At the MACE-MPA-0 (machine-learned potential) level, Rb6O2ClI in P4/mmm (remark: without LO-TO splitting) shows an ω_max(Γ) of 282 cm^-1.

At the PBE level, CdZn4S5 in I-4m2 shows a m_h* (harmonic average over directions) of 0.360 m_0, an isotropic shear modulus μ (Hill approximation) of 28.43 GPa, an E_Hill of 74.56 GPa, a c11 of 111.4 GPa and a c12 of 30.34 GPa.

At the PBEsol level, ZrTiN2 in P-6m2 shows a calculated E_gap of 0.00 eV.

According to rSCAN, dibarium nitride in R-3m (remark: doubtful: it includes the strain energy of another functional's geometry) has a heat of formation of -0.61 eV per atom.

As measured, unstrained MnO2 (P42/mnm) has a volume of 9.25 Å³/atom (diffraction). At the PBE level, beta-manganese(IV) oxide in P42/mnm (biaxially strained by -0.5% in the (100) plane) shows a volume per atom of 9.4 Å3/atom.

According to MACE-MPA-0 (machine-learned potential), Sc2FeAlO6 in C2/m (remark: without LO-TO splitting) has an ω_max(Γ) of 815 cm^-1.

At the r²SCAN level, PtAuIn4 in R-3m (biaxially strained by +2.25% in the (0001) plane) shows a density of states within about 0.2 eV of the Fermi energy of 0.340 states/eV per atom.

According to LDA, GaB3N2P2 in Imm2 (biaxially strained by +1.6% in the (010) plane) has a total energy per atom referenced to zero strain of 6.856 meV per atom and an avg. in-plane stress (+ = tension) of 4.887 GPa.